First-principles data

A 2D form of α-hafnium nitride bromide (1 layer) was studied in PBE, where its conduction band minimum below the vacuum level equals 4.0 eV.

ordered Ge0.375Sn0.25Si0.375 (space group Cm, no. 8) was studied in PW91 (remark: doubtful: it includes the strain energy of another functional's geometry), where its energy relative to the composition-weighted average of Ge3Si5 and Ge3Sn5 in their Cm forms equals 45.56 meV atom⁻¹.

Within HSE06, Pb substituting for Sb (3-fold site) in Sb2S3 (space group C2/m) (1 in 12) (remark: doubtful) is found to have a total spin moment per cell of 1 Bohr magnetons.

wurtzite indium nitride (10-10) (12.2 Å film) was studied in r2SCAN (remark: doubtful: it includes the strain energy of another functional's geometry), where its γ_surf equals 1.5 J m-2.

Within PBEsol, CsP2S6Tl (100) (space group Imm2, no. 44) (10.6 Å film) is found to have a γ_surf of 0.1 J m-2.

Mn substituting for Li (site 2 of 3) in Li6O2ClBr (space group P4/mmm) (1 in 18) was studied in r2SCAN (remark: doubtful: differences from other cells or methods may come from unequal k-meshes, smearings or other settings), where its maximum local spin moment equals 3.187 Bohr magnetons.

Within revPBE, Sn3SiGe4 (space group P-43m) (remark: doubtful: it includes the strain energy of another functional's geometry) is found to have a formation energy per atom of 0.1 eV/atom.

Cd3Mg3STe5 (space group P31m, no. 157) was studied in PBE, where its density ρ equals 4.502 g/cc, its mean distance to the closest neighbouring atom equals 2.709 Å, its cell length a equals 7.877 Å, its c-axis length equals 7.414 Å, its average distance from S to its 4 nearest neighbors equals 2.532 Å and its average distance from Te to its 4 nearest neighbors equals 2.842 Å.

Within PBEsol, ordered Cs0.75Rb0.25Cl (space group Im-3m, no. 229) is found to have a harmonic mean of the directional hole effective masses of 1.221 m_e, a GH of 11.05 GPa, an E_VRH of 27.77 GPa, a frequency of the highest optical mode at Γ in the computed cell of 126.3 cm⁻¹, an energy relative to the composition-weighted average of RbCl and CsCl in their Pm-3m forms of 6.662 meV atom⁻¹ and a Voigt-Reuss-Hill Poisson ratio ν_VRH of 0.256.

The point defect Va_Mg (q = 0) (site 1 of 2) in Mg2MoO6Ta (space group R3, no. 146) (40-atom cell) was studied in PW91 (remark: not the ground state), where its total spin moment per cell equals 10 Bohr magnetons and its maximum local spin moment equals 1.966 Bohr magnetons.

Within PBEsol, AlGa2N3 (space group Cm, no. 8) is found to have a calculated widest DOS gap near the Fermi level EF of 2.540 eV and a calculated electronic gap between occupied and empty levels of 2.540 eV. Experiment gives AlGa2N3 (alloy, P63mc) a band gap of 4.09 eV (film, photoluminescence peak).

Within r2SCAN, the (010) facet of brookite (titanium dioxide) (4.6 Å film) is found to have an ionization potential of 8.5 eV. In the lab, TiO2 (anatase, I41/amd) shows an ionisation energy of 7.3 eV (valence band maximum relative to vacuum).

Within PBEsol, AsBr2Pb2Rb (11-20) (space group P-6m2, no. 187) (8.6 Å film) is found to have an ionization potential of 4.0 eV.

Within r2SCAN, C3HfTa2 (001) (space group I4/mmm, no. 139) (6.7 Å film) is found to have a mean distance to the closest neighbouring atom of 2.188 Å, a film thickness t from the outermost nuclear positions of 4.654 Å and a shortest nearest-neighbor distance of 2.109 Å.

Within r2SCAN+D3(BJ), a 2D form of ordered W0.5Mo0.5SSe (space group Pm, no. 6) (2 layers) is found to have an ionization potential of 5.4 eV.

Al3Co6NiTaTi (space group Pmm2, no. 25) was studied in LDA (remark: doubtful: it includes the strain energy of another functional's geometry), where its energy relative to the composition-weighted average of Ti2TaCo6Al3 and Ni2TaCo6Al3 in their Pmm2 forms equals -8.295 meV atom⁻¹.

Within PET-MAD-S 1.6 (machine-learned potential), ordered Zn0.75Cd0.25S0.5Se0.25Te0.25 (space group Cm, no. 8) is found to have a formation energy per atom of -0.8 eV/atom.

Fe3Ge (space group Pm-3m) was studied in RPBE, where its DOS within ~0.4 eV of EF equals 0.817 states/eV per atom, its DOS spin polarization near EF equals -45.47 % and its maximum local spin moment equals 2.093 Bohr magnetons. In experiments on it, the ordered moment is 2.2 μB (for Fe, magnetization and Mossbauer spectroscopy).

Within PW91, Ge2NiPd (100) (space group Pmn21, no. 31) (7.1 Å film) is found to have a calculated band gap of 0.0 eV.

Within PBE, Al2N5Sc2Y (100) (space group C2/m, no. 12) (9.2 Å film) is found to have a γ_surf of 2.7 J m-2.

Within PET-MAD-S 1.6 (machine-learned potential), ordered Mg0.125Cd0.375Zn0.5Se (space group P3m1, no. 156) is found to have an elastic constant C44 of 17.20 GPa, a frequency of the highest optical mode at Γ in the computed cell of 299.0 cm⁻¹ and an energy relative to the composition-weighted average of CdZnSe2 and MgZnSe2 in their P3m1 forms of 0.097 meV atom⁻¹.

Within PBE, a thin film exposing the (100) face of MoNb (about 8 Å thick) is found to have an electron work function of 3.7 eV.

Within PBEsol, TiNbGe2 (space group Cmmm) is found to have a cell volume per atom of 16 Å³ per atom.

Ag3Ta (111) (space group Pm-3m, no. 221) (9.6 Å film) was studied in SevenNet-l3i5 (machine-learned potential), where its γ_surf equals 0.9 J m-2.